DFT results

SnZnLi2Se4 (Pc) (at the r²SCAN equilibrium geometry) was studied in TASK, where its calculated energy gap equals 2.73 eV. Measurements on it find a band gap of 2.0 eV (powder, diffuse reflectance).
C14 Laves phase Fe2Nb was studied in r²SCAN, where its Fe spin moment equals 2.61 μ_B.
Within BLYP, Nb2K4S11 (Pca2_1) is found to have a mean atomic volume of 30.1 Å3/atom. In the lab, it shows a volume of 25.87 Å³/atom (293 K, diffraction).
Within r²SCAN, dichromium nitride (P-31m) is found to have a lattice parameter along the a axis of 4.856 angstrom. Experiment gives it a = 4.81 Å (hexagonal).
SmAlO3 (Pnma) was studied in BLYP, where its isotropic modulus of rigidity equals 104 GPa, its E_iso equals 259 GPa, its isotropic Poisson's ratio equals 0.247, its stiffness matrix element C11 equals 252 GPa, its stiffness matrix element C12 equals 109 GPa and its stiffness matrix element C13 equals 95.5 GPa. Experimentally, it has a shear modulus of 123 GPa (perovskite, isotropic aggregate).
CdI2-type manganese(II) iodide was studied in PBEsol (remark: in its own antiferromagnetic order), where its magnetic moment per atom equals 0.00 μB per atom.
Within vdW-DF2, LiEuPSe4 (Ama2) is found to have a lattice parameter along the a axis of 9.969 angstrom, a b of 10.197 angstrom and a lattice parameter c of 7.795 angstrom. As measured, it has a = 10.559, b = 10.415, c = 6.492 Å (crystal structure refinement, on the paper's own axes).
Within PBE, double perovskite TaYbBa2O6 is found to have an Yb spin moment of 0.83 μ_B.
perovskite potassium copper fluoride (I4/mcm) was studied in RPBE, where its formation energy per atom equals -2.02 eV atom⁻¹.
Within PBE0, potassium lead chloride (P2_1/c) (structure relaxed with r2SCAN+rVV10) (remark: it relaxed far from the starting structure) is found to have a calculated energy gap of 5.29 eV. When it is measured, the band gap is 4.79 eV (monoclinic).
Cu2MgSiS4 (Pmn21) (on the r2SCAN structure) was studied in PBE0, where its calculated minimum vertical gap between the valence and conduction bands equals 3.77 eV. Measurements on it find a band gap of 3.2 eV (powder, UV/Vis/NIR diffuse reflectance).
Within AM05, Au2LaGe2 (I4/mmm) is found to have a formation energy per atom of -0.65 eV atom⁻¹.